tetragonal CoPt<sub>3</sub> [P4/nmm, tetragonal] was studied in PBEsol+SOC, where its magnetic moment equals 0.53 μB/atom. When Co0.25Pt0.75 (Pm-3m) is measured, the saturation moment per atom is 0.7 μB. tetragonal UPSe [P4/nmm, tetragonal] (ε_[001] = +1.6%, uniaxial) was studied in rMS-RPBEl, where its magnetic moment equals 0.74 μB/atom. Experimentally, unstrained UPSe (I4/mmm) has a saturation moment per atom of 0.3433 μB (5 K, spontaneous moment from easy-axis magnetisation).